{"formula": "BaSrTi2O6", "sg": "#123", "xc": "r2SCAN meta-GGA", "remark": "doubtful", "orientationally averaged effective hole mass (harmonic average) [m_e]": 1.195}
{"formula": "Pb2ZrTiO6", "sg": "#38", "case": "(001) in-plane biaxial strain of +2.25%, no out-of-plane cell relaxation", "xc": "DFT (PBE)", "orientationally averaged effective hole mass (harmonic average) [m_e]": 0.620}
{"formula": "ordered In0.5Ga1.5O3", "sg": "#8", "xc": "DFT (PBEsol)", "remark": "doubtful", "orientationally averaged effective hole mass (harmonic average) [m_e]": 1.520}
{"formula": "HfSnS4", "sg": "#7", "xc": "AM05+U", "orientationally averaged effective hole mass (harmonic average) [m_e]": 0.520}
{"formula": "Li16Nb2N8O", "sg": "#148", "case": "+1.6% (0001) biaxial strain", "xc": "DFT (PBE)", "remark": "doubtful", "orientationally averaged effective hole mass (harmonic average) [m_e]": 2.708}
{"formula": "AlBAsSb", "sg": "#160", "xc": "DFT (PBE)", "orientationally averaged effective hole mass (harmonic average) [m_e]": 0.201, "Voigt–Reuss–Hill shear modulus [GPa]": 52.99, "E_Hill [GPa]": 129.2, "elastic stiffness constant C11 [GPa]": 153.8, "elastic stiffness constant C12 [GPa]": 36.97}
{"formula": "InGa2AlO6", "sg": "#146", "xc": "DFT (PBE)", "orientationally averaged effective hole mass (harmonic average) [m_e]": 1.686}
{"formula": "ordered Cd0.5Mg0.5Te", "sg": "#156", "case": "-1.6% (0001) biaxial strain", "xc": "GLLB-SC", "orientationally averaged effective hole mass (harmonic average) [m_e]": 0.353}
{"formula": "ZnS", "sg": "#156", "case": "-2.4% uniaxial deformation along [0001]", "xc": "RPBE", "orientationally averaged effective hole mass (harmonic average) [m_e]": 0.420, "experimental value": "unstrained ZnS (phase not stated): hole mass 0.59 m_e"}
{"formula": "SnHf5N8", "sg": "#166", "case": "-3% (0001) biaxial strain", "xc": "DFT (PBE)", "orientationally averaged effective hole mass (harmonic average) [m_e]": 0.636, "mean in-plane stress σ∥ (positive = tensile) [GPa]": -12.62}
{"formula": "Ti2SiO6", "sg": "#5", "case": "-3% uniaxial deformation along [001]", "xc": "AM05", "remark": "doubtful", "orientationally averaged effective hole mass (harmonic average) [m_e]": 1.957, "strain-induced change in total energy [meV per atom]": 2.826, "uniaxial stress (+ tensile, − compressive) [GPa]": -1.264}
{"formula": "AlB7N8", "sg": "Imm2", "case": "at 2 GPa", "xc": "DFT-LDA", "remark": "doubtful", "orientationally averaged effective hole mass (harmonic average) [m_e]": 1.282}
{"formula": "In2AlN3", "sg": "#36", "xc": "DFT (PBE)", "orientationally averaged effective hole mass (harmonic average) [m_e]": 0.321}
{"formula": "Rb2CuSbCl6", "sg": "#164", "xc": "DFT (PBEsol)", "remark": "doubtful", "orientationally averaged effective hole mass (harmonic average) [m_e]": 4.128}
{"formula": "Sn2GeSiO8", "sg": "#35", "xc": "DFT (PBE)", "orientationally averaged effective hole mass (harmonic average) [m_e]": 1.571, "Voigt–Reuss–Hill shear modulus [GPa]": 109.9, "E_Hill [GPa]": 277.3}
{"formula": "LuGaAl2O6", "sg": "#146", "xc": "DFT (PBEsol)", "orientationally averaged effective hole mass (harmonic average) [m_e]": 1.785}
{"formula": "ordered Mg0.4Cd0.6Te", "sg": "#160", "xc": "DFT (PBEsol)", "orientationally averaged effective hole mass (harmonic average) [m_e]": 0.248}
{"formula": "SnTi3Se8", "sg": "#81", "xc": "BLYP", "remark": "doubtful: it relaxed to a cell whose proportions differ from the given one's by over 8%", "orientationally averaged effective hole mass (harmonic average) [m_e]": 3.784}
{"formula": "Pb2HfTiO6", "sg": "#123", "case": "same cell size and shape as Pb2HfZrO6", "xc": "revPBE", "orientationally averaged effective hole mass (harmonic average) [m_e]": 1.775}
{"formula": "B2PN", "sg": "#115", "case": "-2.4% (001) biaxial strain", "xc": "r2SCAN meta-GGA", "orientationally averaged effective hole mass (harmonic average) [m_e]": 0.249, "strain-induced change in total energy [meV per atom]": 17.30, "mean in-plane stress σ∥ (positive = tensile) [GPa]": -13.45}
{"formula": "SrI2", "sg": "Fm-3m", "case": "+1.5% biaxial strain in the (001) plane", "xc": "PBE+D3(BJ)", "orientationally averaged effective hole mass (harmonic average) [m_e]": 0.594, "strain-induced change in total energy [meV per atom]": 3.254, "mean in-plane stress σ∥ (positive = tensile) [GPa]": 0.837}
{"formula": "HfGeSi4N8", "sg": "R3m", "case": "-2% biaxial strain in the (10-10) plane", "xc": "GFN1-xTB (tight binding)", "orientationally averaged effective hole mass (harmonic average) [m_e]": 1.097, "strain-induced change in total energy [meV per atom]": 11.48, "mean in-plane stress σ∥ (positive = tensile) [GPa]": -9.850}
{"formula": "Bi2GaSbTe6", "case": "sheet", "xc": "DFT (PBE)", "orientationally averaged effective hole mass (harmonic average) [m_e]": 0.468}
{"formula": "SnGeSi4O12", "sg": "#5", "xc": "DFT (PBEsol)", "remark": "doubtful", "orientationally averaged effective hole mass (harmonic average) [m_e]": 3.735}
{"formula": "NiWO4", "sg": "P2/c", "case": "+2.4% uniaxial strain along [100]", "xc": "DFT (PBE)", "orientationally averaged effective hole mass (harmonic average) [m_e]": 2.545, "largest on-site spin moment [μB]": 1.561, "strain-induced change in total energy [meV per atom]": 2.659, "uniaxial stress (+ tensile, − compressive) [GPa]": 3.492, "experimental value": "NiWO4 (P2/c): ordered moment 2.25 μB (for Ni, by neutron diffraction, on a single crystal)"}
{"formula": "Cs2AgSbCl6 double perovskite", "sg": "Fm-3m", "case": "+2% biaxial strain in the (110) plane", "xc": "DFT (PBEsol)", "orientationally averaged effective hole mass (harmonic average) [m_e]": 0.366, "strain-induced change in total energy [meV per atom]": 2.783, "mean in-plane stress σ∥ (positive = tensile) [GPa]": 0.791}
{"formula": "MgZn2O3", "sg": "Cm", "xc": "RPBE", "orientationally averaged effective hole mass (harmonic average) [m_e]": 0.697}
{"formula": "AlBN2", "sg": "P3m1", "case": "at 16 GPa", "xc": "DFT (PBEsol)", "orientationally averaged effective hole mass (harmonic average) [m_e]": 0.895}
{"formula": "HgMg3S3Se", "sg": "#156", "xc": "WC", "orientationally averaged effective hole mass (harmonic average) [m_e]": 0.412}
{"formula": "Al2SiO5", "sg": "#58", "xc": "r2SCAN+rVV10", "orientationally averaged effective hole mass (harmonic average) [m_e]": 3.140}
{"formula": "α-PbF2", "sg": "#62", "case": "+3.6% (001) biaxial strain", "xc": "vdW-DF-cx", "orientationally averaged effective hole mass (harmonic average) [m_e]": 1.944, "strain-induced change in total energy [meV per atom]": 10.35, "mean in-plane stress σ∥ (positive = tensile) [GPa]": 2.715}
{"formula": "MgZnO2", "sg": "Cm", "case": "+2.4% uniaxial strain along [010], other dimensions held", "xc": "TPSS", "remark": "doubtful", "orientationally averaged effective hole mass (harmonic average) [m_e]": 0.913}